Computed values

When Cs3RbI4 in Pm-3m is calculated with DFT-PBEsol, the mean atomic volume is 54.3 Å3/atom.

Experimentally, NbN (P63/mmc) has a volume of 10.55 Å³/atom (diffraction). We ran DFT-PBEsol on δ′-niobium(III) nitride in P63/mmc and found that its mean atomic volume is 10.4 Å3/atom.

In experiments on unstrained NaPF6 (Fm-3m), the volume is 13.79 Å³/atom (diffraction). We ran DFT-PBEsol on sodium hexafluorophosphate in Fm-3m (+1.5% (001) biaxial strain) and found that its mean atomic volume is 15.5 Å3/atom.

Experimentally, unstrained Al (Fm-3m) has a volume of 16.41 Å³/atom (diffraction). We ran revPBE on Al in Fm-3m (+0.5% uniaxial strain along [110]) and found that its mean atomic volume is 16.4 Å3/atom.

When ordered Hg0.5Zn0.5S in P3m1 is calculated with PBE+D4, the mean atomic volume is 22.5 Å3/atom.

In experiments on unstrained BP (F-43m), the volume is 11.77 Å³/atom (diffraction). We ran DFT-PBE on wurtzite boron monophosphide (+1% (0001) biaxial strain) and found that its mean atomic volume is 12.0 Å3/atom.

When Cu3SbS4 (I-42m) at ambient pressure is measured, the volume is 19.49 Å³/atom (diffraction). When famatinite Cu3SbS4 in I-42m (P = 4 GPa) is calculated with DFT-PBE, the mean atomic volume is 19.0 Å3/atom.

Measurements on PbTe (Fm-3m) find a volume of 33.73 Å³/atom (diffraction). We ran DFT-PBE on rock-salt PbTe in Fm-3m and found that its mean atomic volume is 35.4 Å3/atom.

We ran SevenNet-0 (machine-learned potential) on SnGeO4 in Cmmm and found that its mean atomic volume is 11.1 Å3/atom.

When chalcopyrite cadmium germanium diarsenide is calculated with DFT-PBEsol, the mean atomic volume is 25.1 Å3/atom.

Experimentally, LaH2 (Fm-3m) at ambient pressure has a volume of 15.00 Å³/atom (diffraction). We ran DFT (LDA) on cubic lanthanum dihydride (P = 5 GPa) and found that its mean atomic volume is 13.4 Å3/atom.

Measurements on V3Sb (Pm-3n) find a volume of 14.71 Å³/atom (diffraction). When A15 V3Sb in Pm-3n is calculated with SevenNet-0 (machine-learned potential), the mean atomic volume is 15.0 Å3/atom.

When ordered Cd0.5Zn0.5S0.5Se0.5 in P3m1 is calculated with DFT-PBEsol, the mean atomic volume is 23.5 Å3/atom.

In experiments on TaMoN (P4/nmm), the volume is 12.34 Å³/atom (diffraction). When TaMoN in P3m1 is calculated with PET-OMat-S (machine-learned potential), the mean atomic volume is 13.0 Å3/atom.

In experiments on unstrained BaTe (Fm-3m), the volume is 42.62 Å³/atom (diffraction). When rock salt barium monotelluride in Fm-3m (+2% (001) biaxial strain) is calculated with DFT-PBEsol, the mean atomic volume is 43.4 Å3/atom.

As measured, ZnS (F-43m) has a volume of 19.84 Å³/atom (diffraction). When zinc blende ZnS in F-43m is calculated with AM05, the mean atomic volume is 19.7 Å3/atom.

When 2H-aluminum monophosphide is calculated with DFT (LDA), the mean atomic volume is 20.0 Å3/atom.

When Ni3AgIn2 in P-6m2 is calculated with optB86b-vdW, the mean atomic volume is 16.7 Å3/atom.

In experiments on unstrained GeTe (Fm-3m), the volume is 27.27 Å³/atom (diffraction). When α-GeTe in R3m (-0.75% biaxial strain in the (0001) plane) is calculated with PET-OMat-S (machine-learned potential), the mean atomic volume is 28.3 Å3/atom.

When unstrained GaP (F-43m) is measured, the volume is 20.24 Å³/atom (diffraction). We ran GFN1-xTB (tight binding) on zinc blende gallium monophosphide in F-43m (-0.75% (001) biaxial strain) and found that its mean atomic volume is 22.4 Å3/atom.

When Sc2AlN3 in P-3m1 (+2% biaxial strain in the (10-10) plane) is calculated with DFT-PBEsol, the mean atomic volume is 10.5 Å3/atom.

We ran PET-OMAD-S (machine-learned potential) on HfSiC2 in P3m1 and found that its mean atomic volume is 13.0 Å3/atom.

Experiment gives SnSe (Fm-3m) a volume of 27.27 Å³/atom (diffraction). When rock salt stannous selenide is calculated with DFT-r2SCAN, the mean atomic volume is 27.2 Å3/atom.

When unstrained Pd (Fm-3m) is measured, the volume is 14.71 Å³/atom (diffraction). We ran DFT-r2SCAN on palladium in Fm-3m (ε_[001] = +2.4%, uniaxial) and found that its mean atomic volume is 14.9 Å3/atom.

As measured, unstrained InN (P63mc) has a volume of 15.39 Å³/atom (diffraction). When wurtzite InN in P63mc (+2.4% uniaxial strain along [11-20]) is calculated with DFT-PBEsol, the mean atomic volume is 15.5 Å3/atom.

When Pt2Si3 in P-3m1 is calculated with PET-OMAD-S (machine-learned potential), the mean atomic volume is 15.8 Å3/atom.

When CaAl2Si2-type BaMg2As2 in P-3m1 is calculated with r²SCAN+D3(BJ), the mean atomic volume is 26.5 Å3/atom.

We ran DFT-PBE on GaBAs2 in P-4m2 (-2.4% (001) biaxial strain) and found that its mean atomic volume is 18.0 Å3/atom.

We ran PET-OMat-S (machine-learned potential) on VZrC2 in P-6m2 and found that its mean atomic volume is 13.1 Å3/atom.

We ran WC on dicalcium plumbide in Fm-3m and found that its mean atomic volume is 35.5 Å3/atom.

We ran PET-OMat-S (machine-learned potential) on Ga2NP in Pmc21 and found that its mean atomic volume is 15.9 Å3/atom.

Experimentally, RuGa (Pm-3m) at ambient pressure has a volume of 13.64 Å³/atom (diffraction). When B2 RuGa in Pm-3m (at 1.5 GPa) is calculated with DFT-PBEsol, the mean atomic volume is 13.3 Å3/atom.